In the lab, GdAs (Fm-3m) shows a volume of 25.08 Å³/atom (diffraction). NaCl-type gadolinium arsenide was studied in SevenNet-0 (machine-learned potential), where its average volume per atom equals 25.6 Å3/atom. In the lab, AgNiO2 (R-3m) shows a volume of 11.45 Å³/atom (diffraction). 2H-AgNiO2 (space group P63/mmc) was studied in RPBE (remark: doubtful), where its average volume per atom equals 12.1 Å3/atom. Within GGA-PBEsol, Ge₄N₄OS (space group No. 8) ((001) plane strained biaxially by -3%) is found to have an electron effective mass m* of 0.30 m_e. CuCoNb (space group No. 74) ((001) plane strained biaxially by -0.8%) was studied in PET-OMat-S (machine-learned potential), where its average volume per atom equals 13.2 Å3/atom. Within WC, HgPb₄S₄Se (space group No. 8) is found to have an electron effective mass m* of 0.21 m_e. ordered Mg₀.₂Hg₀.₂Cd₀.₆S (space group No. 160) was studied in PET-OMat-S (machine-learned potential) (remark: without LO-TO splitting), where its highest Γ-point phonon frequency equals 350 cm⁻¹. Experimentally, Nb3P (Ti3P type (tP32), P42/n) at ambient pressure has a band gap of 0 eV (a metal, no gap). Within GGA-PBEsol, Nb₃P (space group No. 121) (under 5 GPa) is found to have a theoretical bandgap of 0.00 eV. ordered Cd₀.₂₅Hg₀.₇₅Se (space group No. 215) ((001) plane strained biaxially by -1%) was studied in r²SCAN, where its theoretical bandgap equals 0.00 eV.